First-principles data

* manganese(II) fluorosulfate [#147], neutral interstitial Cu atom (Cuᵢ), relative to the pure elements, supercell of 33 atoms: rVV10 defect formation energy 1.52 eV
* barium pyrovanadate [#12], (110) slab, slab thickness = 6.2 Å: HSE12s computed smallest direct gap 5.232 eV [experimental value: bulk Ba2V2O7 (P-1): band gap = 3.09 eV (powder, UV-visible absorption edge)]
* eulytite (bismuth orthosilicate), Hg on the Bi site (HgBi), on 1 of 8 sublattice sites: r2SCAN substitution energy 4.57 eV
* Zr₂PtGa₂ [#127], (100) slab, slab thickness = 16.2 Å: PBEsol work function 3.73 eV
* SrPtSb [#187], neutral Sb-site vacancy (VSb), relative to the pure elements, supercell of 24 atoms: optPBE-vdW defect formation energy 2.64 eV
* Pd₉CuSn₂ [#123], As on the Sn site (AsSn), on 1 of 4 sublattice sites: r2SCAN lattice constant a 3.956 Å, lattice constant c 11.75 Å, mean distance from the doped site to its 12 nearest neighbours 2.828 Å, change in volume per atom -0.611 %
* aluminum oxide [#14], (010) slab, slab thickness = 6.0 Å: HSE12s computed band gap 5.85 eV [experimental value: bulk Al2O3 (phase not stated): band gap = 8.7 eV (approximate value)]
* Zn₃SnSi₂O₉ [#5]: mBJ computed band gap 3.44 eV
* ordered TaW₀.₅Mo₀.₅P₂ [#187], (112̄0) slab, slab thickness = 4.9 Å: PBEsol density of states within about 0.2 eV of the Fermi level 0.625 states/eV per atom
* ordered Cd₀.₂₅Zn₀.₇₅Se [#115], Sb on the Se site (SbSe) (next to 4 Zn), on 1 of 16 sublattice sites: LDA (remark: doubtful: the k-mesh, or the interpolation on it, may be too coarse) net spin moment of the cell 0.211 μB, largest spin moment on one atom 0.090 μB
* NaLi₂MoO₃F₃ [#146]: PBEsol elastic constant C44 27.66 GPa, highest zone-centre vibration of the computed cell 906.5 cm⁻¹, energy of mixing from Na3MoO3F3 and Li3MoO3F3 in the R3 structure 0.258 meV/atom, Poisson's ratio (Hill average) 0.263, longitudinal speed of sound in a polycrystal 5.172 km/s, transverse speed of sound in a polycrystal 2.933 km/s
* TaNb2VN4 [P3m1], neutral Nb vacancy (site 2 of 2), 32-atom cell: PBEsol density of states within about 0.4 eV of the Fermi level 0.268 states/eV per atom